At the r2SCAN level, bismuth oxysulphide (Bi2O2S) in I4/mmm shows a calculated min. direct gap of 1.890 eV.
According to PBE0@PBE, the (100) surface of GeSiO4 in Cmmm (15.3 Å film) has a calculated min. direct gap of 5.648 eV.
At the r2SCAN+rVV10 level, an isolated sheet of plumbous bromide (PbBr2) in R-3m (1-layer-thick film) shows a calculated min. direct gap of 3.600 eV. In experiments on bulk PbBr2 (Pnma), the optical gap is 3.97 eV (8 K, polarized reflectance).
According to PBE0@PBE, the 2H-gallium monoarsenide (11-20) surface (film 6.1 angstroms in thickness) has a calculated min. direct gap of 2.735 eV. In experiments on bulk GaAs (F-43m), the band gap is 1.43 eV (bulk).
At the r2SCAN+D3(BJ) level, the Al2AsGaP2 (010) surface in Imm2 (film 9.8 angstroms in thickness) shows a calculated min. direct gap of 1.502 eV.
According to PW91, the (001) surface of LiAlO2 in P41212 (7.8 Å film) has a calculated min. direct gap of 3.849 eV.
According to HSE06@PBE, the (100) surface of InGaP2 in Pmn21 (6.0 Å film) has a calculated min. direct gap of 2.203 eV. Experimentally, bulk Ga0.5In0.5P (alloy, F-43m) has a band gap of 1.9 eV (298 K, direct, random alloy (disordered Ga/In)).
According to PBEsol+D3(BJ), the (001) surface of indium(II) selenide (InSe) in Pnnm (film 6.2 angstroms in thickness) has a calculated min. direct gap of 0.726 eV. When bulk InSe (hexagonal layered) is measured, the smallest direct gap is 1.4 eV.
According to HSEsol, beta-trisilicon tetranitride has a calculated min. direct gap of 5.836 eV. When Si3N4 (c (cubic), Fd-3m) is measured, the band gap is 4.8 eV.
According to LDA, 3C-carborundum has a calculated min. direct gap of 4.507 eV. In the lab, it shows a smallest direct gap of 6.0 eV (cubic, 300 K).
At the PW91 level, a slab model of the (110) surface of N2ScY (~10 Å thick ({100} of the parent cubic lattice), outermost Y replaced by Al) shows a calculated min. direct gap of 0.478 eV.
At the PBEsol level, the (010) surface of Sn2Ge3Se2Te3 in Cm (6.3 Å film) shows a calculated min. direct gap of 0.206 eV.
At the HSE03 level, the AlInO4Zn (11-20) surface in R3m (film 6.6 angstroms in thickness) shows a calculated min. direct gap of 3.039 eV.
According to r2SCAN+D3(BJ), AlGa4Sb5 in R3m has a calculated min. direct gap of 0.280 eV. Measurements on Al0.2Ga0.8Sb (alloy, F-43m) find a band gap of 0.94 eV (300 K, cast ingot, p-type 8.6e17 to 2.8e18 cm-3, optical).
According to rev-vdW-DF2, an isolated sheet of Ge2SSe in Pmc21 (4 layers thick) has a calculated min. direct gap of 0.930 eV. When bulk Ge2SSe (alloy, Pnma) is measured, the smallest direct gap is 1.38 eV (polarised absorption and photoreflectance).
At the HSE06 level, PbSSnTe in R3m shows a calculated min. direct gap of 0.374 eV.